DFT results

r2SCAN run on zirconium nickel tin half-Heusler finished: atomic volume = 19.1 Å³ per atom; vs measured: volume 19.04 Å³/atom (diffraction)
r2SCAN+rVV10 run on orthorhombic ordered K0.5Na0.5MgHF2 (space group Cmmm, No. 65) finished: atomic volume = 11.8 Å³ per atom
r2SCAN+rVV10 run on MgAl2Se4 (space group R-3m) finished: atomic volume = 23.9 Å³ per atom
HSE06 run on monoclinic lithium gallate (space group Cm, No. 8) finished: atomic volume = 10.7 Å³ per atom; vs measured: LiGaO2 (Pna21): volume 10.75 Å³/atom (diffraction)
r2SCAN+rVV10 run on rhombohedral PtIrHfScSb2 (space group R3m, No. 160) finished: atomic volume = 20.9 Å³ per atom
r2SCAN run on monoclinic InCd2LiSb4 (space group Pc, No. 7) finished: atomic volume = 29.1 Å³ per atom
PBEsol run on monoclinic Pd2Na4O (space group C2/c, No. 15) finished: atomic volume = 15.9 Å³ per atom
r2SCAN+D4 run on trigonal NbTi2Te6 (space group P-31m, No. 162) finished: atomic volume = 27.6 Å³ per atom
r2SCAN+U run on monoclinic LiMgCrP2O8 (space group Cm, No. 8) finished: atomic volume = 10.1 Å³ per atom
r2SCAN+rVV10 run on rhombohedral Al3BiS3 (space group R3m, No. 160) finished: atomic volume = 23.6 Å³ per atom
rev-vdW-DF2 run on monoclinic tantalum disulfide (space group P2_1/m, No. 11) finished: atomic volume = 19.3 Å³ per atom; vs measured: TaS2 (Fmm2): volume 35.06 Å³/atom (diffraction)
r2SCANh run on rhombohedral lanthanum gallate finished: atomic volume = 11.7 Å³ per atom; vs measured: volume 11.91 Å³/atom (diffraction)